Within DFT-PBEsol, PtCoO₂ delafossite (+1.5% equibiaxial strain in (10-10)) is found to have a lowest Γ-point phonon frequency excluding acoustic modes (imaginary reported as negative) of 157.9 cm⁻¹. Within PET-MAD-S 1.6 (machine-learned potential), Zn₂SnSiSb₃P in P1 is found to have a formation enthalpy of -0.1 eV/atom. Sr3VPO8 in R3m was studied in r2SCAN+D3(BJ)-ATM (remark: doubtful), where its average electron effective mass equals 5.86 m_0. SiSe₂ in P3₂21 was studied in DFT-HSE06, where its theoretical E_gap equals 2.6 eV. Experiment gives SiSe2 (phase not stated) a band gap of 2.4 eV. Within DFT-PBEsol, Cd₆SSe₅ in P3m1 is found to have a formation enthalpy of -0.6 eV/atom. MgZnO₂ in R3m (+2.4% equibiaxial strain in (10-10)) was studied in DFT (LDA), where its total energy per atom referenced to zero strain equals 7.565 meV atom⁻¹ and its direction-averaged in-plane stress σ_ip (positive for tension) equals 4.361 GPa. Within DFT (LDA), W in P6/mmm (remark: without LO-TO splitting) is found to have a highest Γ-point phonon frequency of 170 cm⁻¹. Within r2SCAN+SOC, In₂GaP₂Bi in Cm (remark: doubtful: it includes the strain energy of another functional's geometry) is found to have a formation enthalpy of -0.2 eV/atom. LiO in P-62m was studied in DFT-r2SCAN, where its theoretical E_gap equals 2.5 eV. Experiment gives LiO (P63/mmc) an optical gap of 3.0 eV (powder, 295 K, UV/Vis diffuse reflectance). Ba3CaSn2Bi2 in Fmmm was studied in DFT-HSE06 (remark: doubtful: the cell and its end members may not have kept one structure), where its energy relative to the composition-weighted average of Ca₂SnBi and Ba₂SnBi in their P4/mmm forms equals 37.52 meV atom⁻¹. Mg₅S₂Se₂Te in R3m was studied in DFT-HSE06, where its formation enthalpy equals -1.4 eV/atom. TiSe3 in P21/m was studied in TM (remark: doubtful: it includes the strain energy of another functional's geometry), where its formation enthalpy equals -0.9 eV/atom.